GFN1-xTB (tight binding) run on ordered InP0.5As0.5 in No. 115 finished: modulus of rigidity (Hill average) = 18.64 GPa, Hill Young's modulus EH = 50.72 GPa, C11 = 90.83 GPa, C12 = 39.57 GPa, C13 = 51.67 GPa, C33 = 76.99 GPa
PET-OMat-S (machine-learned potential) run on Ga6CrLaLu in No. 216 finished: modulus of rigidity (Hill average) = 16.30 GPa, Hill Young's modulus EH = 45.70 GPa, C11 = 163.4 GPa, C12 = 34.63 GPa, C44 = 3.09 GPa
GGA-PBEsol run on BiAsO4 in No. 65 (remark: doubtful) finished: modulus of rigidity (Hill average) = 61.47 GPa, Hill Young's modulus EH = 163.6 GPa, νH = 0.331, isotropic aggregate VP = 5.695 km/s, polycrystalline transverse sound velocity = 2.862 km/s, θD from elastic constants = 408.2 K
PET-OMat-S (machine-learned potential) run on VLi2O3 in No. 9 finished: modulus of rigidity (Hill average) = 79.45 GPa, Hill Young's modulus EH = 190.5 GPa, νH = 0.199, isotropic aggregate VP = 7.722 km/s, polycrystalline transverse sound velocity = 4.734 km/s, θD from elastic constants = 753.4 K
EAM (force field) run on PdCoFe in No. 25 finished: modulus of rigidity (Hill average) = 50.39 GPa, Hill Young's modulus EH = 137.6 GPa
EAM (force field) run on Bh PtCo in No. 187 finished: modulus of rigidity (Hill average) = 59.61 GPa, Hill Young's modulus EH = 165.3 GPa, C11 = 336.4 GPa, C12 = 225.5 GPa, C13 = 187.8 GPa, C33 = 311.5 GPa; vs lab value: PtCo (phase not stated): Young's modulus 196.13 GPa (tempered after quenching, partly ordered)
GGA-PBE run on B20 CoSi in No. 198 finished: modulus of rigidity (Hill average) = 116.1 GPa, Hill Young's modulus EH = 296.1 GPa, C11 = 365.6 GPa, C12 = 146.0 GPa, C44 = 120.5 GPa, νH = 0.275; vs lab value: C11 354.3 GPa (single crystal, 6.5 K, sound velocities), C12 131.3 GPa (single crystal, 300 K), C44 115.9 GPa (single crystal, 300 K)
MACE-MPA-0 (machine-learned potential) run on TaHfB2 in No. 123 finished: modulus of rigidity (Hill average) = 139.0 GPa, Hill Young's modulus EH = 345.1 GPa, C11 = 392.8 GPa, C12 = 210.5 GPa, C13 = 62.51 GPa, C33 = 543.3 GPa
MACE-MPA-0 (machine-learned potential) run on Si5Ge7 in No. 8 finished: modulus of rigidity (Hill average) = 48.97 GPa, Hill Young's modulus EH = 122.3 GPa
SevenNet-0 (machine-learned potential) run on SnGe3Si2N8 in No. 6 finished: modulus of rigidity (Hill average) = 66.29 GPa, Hill Young's modulus EH = 175.4 GPa, νH = 0.323, Vickers hardness predicted by an empirical model = 10.01 GPa, isotropic aggregate VP = 7.314 km/s, polycrystalline transverse sound velocity = 3.741 km/s
GGA-PBEsol run on NaOH in No. 57 finished: modulus of rigidity (Hill average) = 18.68 GPa, Hill Young's modulus EH = 48.53 GPa, ΔE (vs. P21/m phase) = -2.59 meV/atom, νH = 0.299, polycrystalline transverse sound velocity = 2.847 km/s
MACE-MPA-0 (machine-learned potential) run on FeVB8 in No. 10 finished: modulus of rigidity (Hill average) = 221.8 GPa, Hill Young's modulus EH = 528.9 GPa
MACE-MPA-0 (machine-learned potential) run on CuO in P63mc (remark: doubtful: it relaxed to a cell whose proportions differ from the given one's by over 8%) finished: modulus of rigidity (Hill average) = 9.82 GPa, Hill Young's modulus EH = 28.76 GPa, C11 = 151.7 GPa, C12 = 145.6 GPa, C13 = 110.5 GPa, C33 = 161.0 GPa; vs lab value: CuO (C2/c): shear modulus 47 GPa (polycrystal, measured elastic data extrapolated to full density), Young's modulus 125 GPa (polycrystal, measured elastic data extrapolated to full density)
SevenNet-l3i5 (machine-learned potential) run on NbTi3N4 in No. 123 finished: modulus of rigidity (Hill average) = 117.9 GPa, Hill Young's modulus EH = 312.2 GPa, C11 = 430.8 GPa, C12 = 257.9 GPa, C13 = 184.6 GPa, C33 = 551.1 GPa
MACE-MPA-0 (machine-learned potential) run on In2NP in No. 115 finished: modulus of rigidity (Hill average) = 26.40 GPa, Hill Young's modulus EH = 71.06 GPa, C11 = 123.6 GPa, C12 = 48.63 GPa, C13 = 64.63 GPa, C33 = 91.91 GPa
PET-OMat-S (machine-learned potential) run on Ti4InAlC2 in P-6m2 finished: modulus of rigidity (Hill average) = 97.97 GPa, Hill Young's modulus EH = 235.0 GPa, C11 = 278.9 GPa, C12 = 74.37 GPa, C13 = 50.93 GPa, C33 = 263.4 GPa